orthorhombic GeZrO3 (Pnma) | MACE-MPA-0 (machine-learned potential) | lowest optical phonon at the zone centre (negative if imaginary) 54.31 cm⁻¹
monoclinic GeTiO4 (P21) | PBEsol | volume 18.6 Å³/atom
trigonal Y2InN3 (P-3m1), lattice fixed to that of Sc2InN3 | PBEsol | mean distance to the nearest neighbour 2.255 Å | mean distance from the Y site to its 6 nearest neighbours 2.278 Å
monoclinic ordered Ge0.5Si0.5O2 (C2) | LDA (remark: doubtful) | β of the conventional cell 91.51 ° | mean distance from the Ge site to its 4 nearest neighbours 1.743 Å
rhombohedral InGa4P3As2 (R3m) | PET-OMAD-S (machine-learned potential) | shear modulus (Hill average) 36.56 GPa | Young's modulus (Hill average) 93.18 GPa | elastic constant C11 124.5 GPa | elastic constant C12 44.00 GPa | elastic constant C13 36.19 GPa | elastic constant C33 137.7 GPa
tetragonal ordered Hf0.25Zr0.75O2 (P-4m2) | HSE06@PBE | computed band gap 6.19 eV
cubic STO, +2% strain along [110], no Poisson relaxation | HSE06 | computed smallest direct gap 3.592 eV [experiment: unstrained SrTiO3 (perovskite, Pm-3m): smallest direct gap 3.75 eV (ellipsometry)]
TaNi3GeSi3 (Pm) | revPBE | density of states within about 0.2 eV of the Fermi level 0.416 states/eV per atom
orthorhombic TaNbMo2P4 (Imm2), (100) biaxial strain, ε∥ = +1.6%, ε⊥ = 0 | PBE | mean distance to the nearest neighbour 2.511 Å | shortest distance from Mo to its first shell of neighbours 2.494 Å | longest distance from Mo to its first shell of neighbours 2.505 Å
alpha-germanium selenide (Pnma), uniaxially strained by -4.5% along [001] | rev-vdW-DF2 | volume 23.3 Å³/atom [experiment: unstrained GeSe (Pnma): volume 22.91 Å³/atom (diffraction)]
cubic LiPb2O6I (Fm-3m), (111) biaxial strain, ε∥ = +3%, ε⊥ = 0 | PBE | computed smallest direct gap 2.174 eV
Sn3N4 (I-43d) | MACE-MPA-0 (machine-learned potential) | shear modulus (Hill average) 39.66 GPa | Young's modulus (Hill average) 106.4 GPa | elastic constant C11 136.1 GPa | elastic constant C12 98.94 GPa | elastic constant C44 65.48 GPa [experiment: Sn3N4 (γ, spinel, Fd-3m): shear modulus 64 GPa (nanoindentation)]
fcc iron | AM05 (remark: not the ground state) | magnetic moment 0.00 μB/atom [experiment: Fe (fcc, Fm-3m): saturation moment per atom 2.5 μB (film, metastable fcc, epitaxial, high-spin, lattice constant 3.65 A)]
cubic RbAgF3 (Pm-3m), uniaxially strained by +0.5% along [111] | r2SCAN | lowest optical phonon at the zone centre (negative if imaginary) 76.13 cm⁻¹
monoclinic Pd2Ni6GeSi3 (Pm) | SevenNet-l3i5 (machine-learned potential) | volume 12.3 Å³/atom
monoclinic In2GaScN4 (Pm) | PBEsol | volume 14.1 Å³/atom
Y2HfGeO7 (Cm), at 5 GPa | PET-MAD-S 1.6 (machine-learned potential) | volume 12.0 Å³/atom
Mg5Zn3SSe7 (R3m), on the lattice of Cd5Zn3SSe7 | vdW-DF-cx | computed band gap 1.53 eV
hexagonal TiTaAlC (P-6m2) | WC | density of states within about 0.4 eV of the Fermi level 0.353 states/eV per atom
tantalum diselenide, 2D sheet | CHGNet 0.3.0 (machine-learned potential) | mean in-plane Young's modulus of the sheet 42.91 N/m
h-MgO (P63/mmc), at 16 GPa | rigid-ion Morse (force field) (remark: without LO-TO splitting) | highest zone-center phonon 699 cm-1 [experiment: MgO (rocksalt, Fm-3m) at ambient pressure: highest zone-centre phonon 396 cm⁻¹ (single crystal, 300 K, infrared spectroscopic ellipsometry)]
tetragonal ZrPbS (P4/nmm) | PBEsol (remark: doubtful) | density of states at the Fermi level 0.374 states/eV per atom
3R-WS2 (R3m), -3.6% biaxial strain in the (0001) plane, other dimensions held | MS2 | computed band gap 1.01 eV [experiment: unstrained WS2 (3R, R3m): optical gap 2.07 eV]
cubic Na4H3F (Pm-3m), uniaxially strained by -1% along [110] | r2SCAN | computed smallest direct gap 5.303 eV